PET-OMAD-S (machine-learned potential) gives Sc4InGa3N8 (scandium indium gallium nitride) (P2/m, No. 10) an atomic volume of 10.9 Å³ per atom. r²SCAN predicts that the neutral calcium vacancy (VCa) in CaAgAs (calcium silver arsenide) (P31m, No. 157) (27-atom host supercell, chemical potentials taken from the elemental phases) has an E_f of 3.97 eV. PBE+D3(BJ) predicts that lonsdaleite (carbon) has a computed smallest direct gap of 4.982 eV. Measurements on C (diamond, Fd-3m) find a smallest direct gap of 7.0 eV (approximate, optical spectrum threshold). LAK predicts that the (100) facet of PbSeSnTe (P4/nmm, No. 129) (d_slab = 6.6 Å) has a VBM depth below vacuum of 4.24 eV. PBE0@PBE predicts that the (100) facet of FTeY (P4/nmm, No. 129) (d_slab = 12.2 Å) has a VBM depth below vacuum of 5.30 eV. PW91 predicts that the (110) facet of HfZrC2 (hafnium zirconium carbide) (P4/mmm, No. 123) (d_slab = 7.0 Å) has a density of states within about 0.2 eV of the Fermi energy of 0.176 states/eV per atom. HSE06@PBE gives the (101) facet of KInTe2 (potassium indium telluride) (I4/mcm, No. 140) (d_slab = 11.4 Å) an electron affinity (EA) of 3.30 eV. SevenNet-0+D3(BJ) (machine-learned potential) gives matlockite-type BaFI (P4/nmm) an atomic volume of 28.9 Å³ per atom. Experiment gives BaFI (P4/nmm) a volume of 28.74 Å³/atom (diffraction). PBEsol gives high-temperature tetragonal niobium oxyphosphate a cell length a of 6.445 angstrom and a c-axis lattice parameter of 4.060 angstrom. PBEsol predicts that N2OSiTi (Cc, No. 9) has an average high-frequency dielectric constant of 4.826 and an orientationally averaged refractive index in the long-wavelength limit of 2.197. r²SCAN predicts that the neutral chromium vacancy (VCr) in zinc chromite (I4_1/amd, No. 141) (periodic cell with 28 atoms) has a mean radial shift ⟨Δr⟩ of the defect's first neighbours (negative if inward) of 0.170 angstrom and a displacement d_max of the most displaced host atom of 0.235 angstrom. WC gives the (11-20) facet of BrKO3 (R3m, No. 160) (d_slab = 5.9 Å) a computed bandgap energy of 4.51 eV. PBEsol gives the (110) surface of galena (PbS) (Fm-3m) (8.5 Å film) an electron affinity (EA) of 3.30 eV. Experiment gives PbS (Fm-3m) an electron affinity of 4.6 eV (300 K). LDA predicts that the (001) facet of Ti2NbN3 (titanium niobium nitride) (I4/mmm, No. 139) (d_slab = 12.8 Å) has a density of states within about 0.2 eV of the Fermi energy of 0.476 states/eV per atom. PBEsol predicts that the neutral magnesium vacancy (VMg) in Mg3ZnO4 (magnesium zinc oxide) (Pm-3m, No. 221) (periodic cell with 32 atoms) has a mean radial shift ⟨Δr⟩ of the defect's first neighbours (negative if inward) of 0.113 angstrom and a displacement d_max of the most displaced host atom of 0.126 angstrom. PBE predicts that AlAsIn2Sb2 (P3m1, No. 156) has an atomic volume of 32.0 Å³ per atom. SCAN gives the (111) facet of LiGa3 intermetallic (Pm-3m, No. 221) (d_slab = 4.6 Å) a vacuum work function of 4.13 eV. rVV10 gives neutral molybdenum on the tellurium site (MoTe) in Mo2S3Te (P3m1, No. 156) (24-atom host supercell, chemical potentials taken from the elemental phases) an E_f of 3.31 eV. PET-OMat-S+D3(BJ) (machine-learned potential) predicts that a freestanding sheet of 2H-SSeW (layer count 2) has a cleavage energy of 0.58 J m-2. LDA gives HfZrN2 (hafnium zirconium nitride) (P-3m1, No. 164) a cell length a of 3.122 angstrom and a c-axis lattice parameter of 10.77 angstrom. PBE0 predicts that AlBiLaO6Sc (I-4, No. 82) (remark: doubtful: it includes the strain energy of another functional's geometry) has an enthalpy of mixing ΔH_mix from the I4/m end members La2ScAlO6 and Bi2ScAlO6 of -3.852 meV atom⁻¹. r²SCAN+D3(BJ) gives a freestanding sheet of BiSbTe3 (C2/m, No. 12) (layer count 2) a cleavage energy of 0.32 J m-2. PBEsol gives Sb substituting for Ge in hexagonal-diamond Ge (P63/mmc) (under +1.5% of biaxial strain in the (0001) plane, 6.25% Sb) a cell length a of 4.068 angstrom, a c-axis lattice parameter of 6.651 angstrom, a ⟨d⟩ from the doped site to its 4 NNs of 2.651 angstrom and a relative change in mean atomic volume of 1.224 %. LDA gives H2O6P2Zr (P-3m1, No. 164) an atomic volume of 12.0 Å³ per atom. Experiment gives H2O6P2Zr (P-3m1) a volume of 12.89 Å³/atom (diffraction).